| Compound | Space group | System | Theory | Remark | Result | measured |
|---|---|---|---|---|---|---|
| ordered Rb0.5Na0.5HO | Pm | P incorporated on the O sublattice (PO) (5-fold site), biaxially strained by +1% in the ordered crystal's own (001) plane, 1 out of 12 | DFT-PBE | - | computed width of the largest electronic gap close to E_F 1.576 eV; computed E_gap (HOMO-LUMO) 0.471 eV | - |
| ZnCdMgTe3 | P3m1 | neutral Cd self-interstitial (Cd_i), supercell of 24 atoms | PBE+D3(BJ) | - | computed width of the largest electronic gap close to E_F 0.246 eV; computed E_gap (HOMO-LUMO) 0.072 eV | - |
| ordered MgGa1.5Al0.5O4 | Cm | F incorporated on the O sublattice (FO) (site 6 of 6), doped with 6.25% fluorine | r2SCAN0 | - | computed width of the largest electronic gap close to E_F 3.901 eV; computed E_gap (HOMO-LUMO) 0.000 eV | - |
| ordered YTa0.5Nb0.5O4 | P2 | - | PBE0 | - | computed width of the largest electronic gap close to E_F 5.889 eV; computed E_gap (HOMO-LUMO) 5.889 eV | - |
| GaP | R-3m | neutral P vacancy, 28-atom cell | RPBE | - | computed width of the largest electronic gap close to E_F 0.529 eV; computed E_gap (HOMO-LUMO) 0.000 eV | undoped GaP (phase not stated): band gap = 2.24 eV (indirect, approximate) |
| anti-Ruddlesden–Popper Ca4As2O | I4/mmm | - | rSCAN | - | computed width of the largest electronic gap close to E_F 1.546 eV; computed E_gap (HOMO-LUMO) 1.546 eV | - |
| ordered Ba0.5Sr0.5HfO3 | Cmmm | - | DFT-PBEsol | - | computed width of the largest electronic gap close to E_F 3.532 eV; computed E_gap (HOMO-LUMO) 3.532 eV | - |
| rutile MgF2 | P42/mnm | neutral Mg vacancy, under -1.6% of biaxial strain in the (001) plane, 24-atom cell | DFT-PBE | doubtful: the moment doesn't fit the electron count, so bands are partly filled on this k-mesh | computed width of the largest electronic gap close to E_F 7.354 eV; computed E_gap (HOMO-LUMO) 0.000 eV | undoped MgF2 (P42/mnm): band gap = 12.0 eV |
| Li2TaNbO6 | R3 | Sn substituting for Nb, 1 in 4 | mBJ | - | computed width of the largest electronic gap close to E_F 3.935 eV; computed E_gap (HOMO-LUMO) 0.000 eV | - |
| rhombohedral InSe | - | Sn incorporated on the In sublattice (SnIn) (site 1 of 2), 1 in every 14 substituted | r2SCAN+rVV10 | - | computed width of the largest electronic gap close to E_F 0.462 eV; computed E_gap (HOMO-LUMO) 0.000 eV | undoped InSe (rhombohedral, R3m): band gap = 1.32 eV (indirect) |
| 8H-ZnS | P63mc | neutral vacancy on the S sublattice (VS) (site 3 of 4), supercell of 48 atoms | DFT-PBEsol | - | computed width of the largest electronic gap close to E_F 1.988 eV; computed E_gap (HOMO-LUMO) 1.988 eV | undoped ZnS (8H, P63mc): band gap = 3.83 eV |
| Be2KBO3F2 | R32 | - | r2SCAN+D3(BJ) | - | computed width of the largest electronic gap close to E_F 6.948 eV; computed E_gap (HOMO-LUMO) 6.948 eV | optical gap = 8.45 eV (UV absorption edge) |
| In2SeS | P-3m1 | neutral Se vacancy, 32-atom cell | PBE0 | - | computed width of the largest electronic gap close to E_F 1.637 eV; computed E_gap (HOMO-LUMO) 1.637 eV | - |
| SnPbS2 | Amm2 | neutral S on the Pb site (SPb), supercell of 24 atoms | DFT-HSE06 | - | computed width of the largest electronic gap close to E_F 0.465 eV; computed E_gap (HOMO-LUMO) 0.465 eV; net spin magnetisation per cell 2 μ_B; highest spin magnetic moment among all atomic sites 0.665 μ_B | undoped SnPbS2 (Pnma): optical gap = 1.05 eV |
| hexagonal diamond Si | - | - | rSCAN | - | computed width of the largest electronic gap close to E_F 0.553 eV; computed E_gap (HOMO-LUMO) 0.553 eV | band gap = 1.2 eV (4-layer polytype, optical transmission) |
| ordered Sn0.125Si0.875 | P-43m | - | r2SCANh | - | computed width of the largest electronic gap close to E_F 0.829 eV; computed E_gap (HOMO-LUMO) 0.829 eV | - |
| HfZrTi2O8 | Pmm2 | neutral Hf-on-Ti antisite (site 2 of 2), 24-atom cell | DFT-HSE06 | - | computed width of the largest electronic gap close to E_F 3.671 eV; computed E_gap (HOMO-LUMO) 3.671 eV | - |
| ordered PtSTe0.25Se0.75 | - | Ga incorporated on the Pt sublattice (GaPt) (next to 3 S and 3 Se) in a sheet, doped with 25% gallium | DFT-PBEsol | - | computed width of the largest electronic gap close to E_F 0.816 eV; computed E_gap (HOMO-LUMO) 0.000 eV | - |
| Mg3SSe2 | I-4m2 | - | DFT-r2SCAN | - | computed width of the largest electronic gap close to E_F 3.470 eV; computed E_gap (HOMO-LUMO) 3.470 eV | - |
| GeSiO4 | P-421m | Ga substituting for Ge, 1 in 4 | SCAN | - | computed width of the largest electronic gap close to E_F 3.799 eV; computed E_gap (HOMO-LUMO) 0.000 eV | - |
| ZrO2 | P42/nmc | - | DFT-r2SCAN | - | computed width of the largest electronic gap close to E_F 4.600 eV; computed E_gap (HOMO-LUMO) 4.600 eV | band gap = 5.8 eV (tetragonal) |
| GeSi4 | R3m | neutral Si-on-Ge antisite (site 2 of 2), 40-atom cell | GFN1-xTB (tight binding) | - | computed width of the largest electronic gap close to E_F 0.407 eV; computed E_gap (HOMO-LUMO) 0.407 eV | Si0.8Ge0.2 (alloy, amorphous): optical gap = 1.62 eV (film, hydrogenated (a-Si1-xGex:H), glow discharge) |
| ordered MgSn0.5Si0.5N2 | I-4 | neutral Si on the Sn site (SiSn), supercell of 32 atoms | HSE06@PBE | - | computed width of the largest electronic gap close to E_F 3.535 eV; computed E_gap (HOMO-LUMO) 3.535 eV | - |
| ordered Mg0.5Zn0.5O | R-3m | - | HSE06@PBE | - | computed width of the largest electronic gap close to E_F 4.468 eV; computed E_gap (HOMO-LUMO) 4.468 eV | Mg0.5Zn0.5O (alloy, P63mc): band gap = 4.5 eV (film) |
| Zn5MgO6 | P3m1 | - | DFT-HSE06 | - | computed width of the largest electronic gap close to E_F 2.737 eV; computed E_gap (HOMO-LUMO) 2.737 eV | - |
| β-Si3N4 | - | Ga incorporated on the Si sublattice (GaSi), doped with 16.7% gallium | DFT-HSE06 | - | computed width of the largest electronic gap close to E_F 5.038 eV; computed E_gap (HOMO-LUMO) 0.000 eV | undoped Si3N4 (amorphous): band gap = 5.0 eV (298 K) |
| Sn3PbO8 | Cmmm | neutral vacancy on the O sublattice (VO) (site 2 of 3), supercell of 24 atoms | HSEsol | - | computed width of the largest electronic gap close to E_F 2.156 eV; computed E_gap (HOMO-LUMO) 2.156 eV | - |
| LiNbO3-type MgSiO3 | - | neutral vacancy on the Si sublattice (VSi), supercell of 40 atoms | DFT-PBEsol | - | computed width of the largest electronic gap close to E_F 5.396 eV; computed E_gap (HOMO-LUMO) 0.000 eV | undoped MgSiO3 (enstatite, Pbca): band gap = 8.8 eV (300 K, normal-incidence specular reflectance) |
| ordered Sn0.2Si0.8C | I-4 | neutral vacancy on the Si sublattice (VSi), supercell of 30 atoms | mBJ | doubtful | computed width of the largest electronic gap close to E_F 1.231 eV | - |
| Pb4SnSe2Te3 | Cm | - | DFT-r2SCAN | - | computed width of the largest electronic gap close to E_F 0.594 eV; computed E_gap (HOMO-LUMO) 0.594 eV | - |
| ordered W0.25Mo0.75S2 | Pmm2 | neutral W on the Mo site (WMo) (site 2 of 3), supercell of 24 atoms | SCAN | - | computed width of the largest electronic gap close to E_F 0.998 eV; computed E_gap (HOMO-LUMO) 0.998 eV | - |
| Ga3Al3As2Sb4 | P1 | - | LAK | - | computed width of the largest electronic gap close to E_F 0.970 eV; computed E_gap (HOMO-LUMO) 0.970 eV | - |